## RbLiBr2 in Cmcm, #63
r2SCAN results
volume: 31.7 Å³ per atom
expt.: volume 31.56 Å³/atom (diffraction)

## Na3Ba5Pt in I4mm, #107
r2SCAN results
volume: 50.7 Å³ per atom

## Cs2PtI4 in P4_2/mnm, #136
r2SCAN+rVV10 results
volume: 48.3 Å³ per atom

## CsBaP7 in P2_1/m, #11
r2SCAN+rVV10 results
volume: 29.8 Å³ per atom

## Li8SnO6 in R-3, #148
r2SCAN results
volume: 8.7 Å³ per atom
expt.: volume 8.77 Å³/atom (diffraction)

## CsCl-type LuRh
r2SCAN results
volume: 18.5 Å³ per atom
expt.: volume 18.50 Å³/atom (diffraction)

## Sc2NiZn in Fm-3m, #225
r2SCAN results
volume: 17.0 Å³ per atom

## Na3ReO2N2 in Fmm2, #42
r2SCAN+rVV10 results
volume: 15.8 Å³ per atom

## Cs3Pt2Ge2Br in Cmcm, #63
r2SCAN results
volume: 37.4 Å³ per atom

## K2PtP2 in Cmcm, #63
r2SCAN+rVV10 results
volume: 25.7 Å³ per atom

## K2Ta3O4F9 in P-6m2, #187
r2SCAN results
volume: 14.8 Å³ per atom

## TiTcC2 in P6_3/mmc, #194
r2SCAN results
volume: 9.9 Å³ per atom

## Th2RhIrSi2 in P-6m2, #187
r2SCAN results
volume: 20.8 Å³ per atom

## Rb2SbP in P212121
r2SCAN+rVV10 results
volume: 35.7 Å³ per atom

## YOBr in P4/nmm
optB86b-vdW results
volume: 19.9 Å³ per atom

## Ga2PSCl in Pmn2_1, #31
r2SCAN+D4 results
volume: 22.6 Å³ per atom